Computed values

formula	space group	system	method	remark	result	measured
zinc-blende GaAs	F-43m	(110) surface, 16.3 Å film	HSE06@PBE	-	calculated band gap 1.25 eV	bulk GaAs (F-43m): band gap = 1.42 eV (298 K, direct)
WMoSe₄	Pmmn	two-dimensional structure, 1 layer	r2SCAN+D3(BJ)	-	cleavage energy 0.45 J/m²	-
GaSbP₆(112̄0) surface	R3m	18.2 Å film	DFT-PBEsol	-	mean distance to the nearest neighbour 2.302 Å; distance between the film's outermost nuclei 17.71 Å; shortest distance between two atoms 2.187 Å	-
zinc-blende indium(III) nitride	-	Mg_{In} center, 1 in 16	DFT-PBE	-	lattice constant a 5.035 Å; mean distance from the doped site to its 4 nearest neighbours 2.121 Å; change in volume per atom -1.067 %	-
Ru3NiPt2Al6	Cmmm	(010) surface, 12.8 Å film	DFT (r2SCAN)	-	surface energy 1.88 J/m²	-
HfSTe	P3m1	two-dimensional structure, 1 layer	PBE+D3(BJ)	-	mean distance to the nearest neighbour 2.655 Å; height between the outermost atoms 3.225 Å; lattice constant a 3.758 Å	-
Pb₃C₂Ge(112̄0) surface	P3m1	6.0 Å film	DFT-PBE	-	surface energy -0.34 J/m²	-
Mn₃AlC	Pm3̄m	B_{C} center, 25% B	PW91	-	density of states within about 0.4 eV of the Fermi level 0.836 states/eV per atom; spin polarisation near the Fermi level -29.66 %; net spin moment of the cell 15.87 μB; largest spin moment on one atom 1.355 μB	-
PtCu₂(0 1 0) surface	P2₁/m	5.4 Å film	DFT (r2SCAN)	-	surface energy 1.94 J/m²	-
SnSi₃(112̄0) surface	R3m	8.1 Å film, hydrogen-capped	HSE06@PBE	-	electron affinity 3.24 eV	-
zirconium oxide	-	(100)-cut slab, about 10 Å thick, with Se for the outermost O	TPSS	-	electron affinity 4.98 eV	-
Mo3VS7Se	P3m1	Cr substituting for Mo (site 3 of 3), 16.7% Cr	rev-vdW-DF2	-	lattice constant a 3.168 Å; lattice constant c 24.48 Å; mean distance from the doped site to its 6 nearest neighbours 2.324 Å; change in volume per atom -1.328 %	-
TiTaW₂Mo₄	R3̄m	Fe_{Ti} center, 1 in 4	DFT (LDA)	doubtful	net spin moment of the cell 1.712 μB	-
La₄Hf₃TiO₁₄	R3̄m	-	MACE-MPA-0 (machine-learned potential)	-	shear modulus (Hill average) 86.80 GPa; Young's modulus (Hill average) 223.8 GPa; highest zone-centre vibration of the computed cell 713.6 cm⁻¹; energy of mixing from La2Ti2O7 and La2Hf2O7 in the Fd-3m structure 0.975 meV/atom; Poisson's ratio (Hill average) 0.289; longitudinal speed of sound in a polycrystal 6.315 km/s	-
CoAg	-	(112̄0)-cut slab, about 8 Å thick ({110} on the underlying cubic axes)	DFT (LDA)	-	net magnetic moment 0.87 μB per atom	-
HfZr2TiS8	Amm2	sheet, 2 layers	DFT (LDA)	doubtful	ionization potential 6.35 eV	-
silver fluoroborate	Cmcm	-	DFT-PBEsol	-	volume 13.5 Å³ per atom	AgBF4 (Pnma): volume = 12.09 Å³/atom (diffraction)
Al2O3	-	(100) film, about 12 Å thick	HSE06@PBE	-	calculated band gap 6.05 eV	-
nickel monogermanide	-	(001)-cut slab, about 9 Å thick, with Al for the outermost Ge	DFT-PBEsol	-	work function 4.08 eV	-
Ga₃Nb₃N₈	Pm	Zn_{Ga} center (site 2 of 3), 1 in 6	PW91	doubtful: it includes the strain energy of another functional's geometry	substitution energy 1.88 eV	-
HfZrTi₂O₈	P2	Hf_{Ti}⁰ center (site 1 of 2), 24-atom cell, from the pure elements	revTPSS	doubtful: it includes the strain energy of another functional's geometry	formation energy -0.91 eV	-
NbW₆	Fmmm	-	DFT-PBE	-	density of states within about 0.4 eV of the Fermi level 0.435 states/eV per atom	-
NaLaCd₄P₄(1 0 0) surface	P2/m	14.0 Å film	DFT (LDA)	-	electron affinity 3.75 eV	-
In₂Ga₂As₂SbP	Pm	-	DFT (r2SCAN)	doubtful: it includes the strain energy of another functional's geometry	energy of mixing from InGaAsSb and InGaAsP in the Pmn21 structure 15.92 meV/atom	-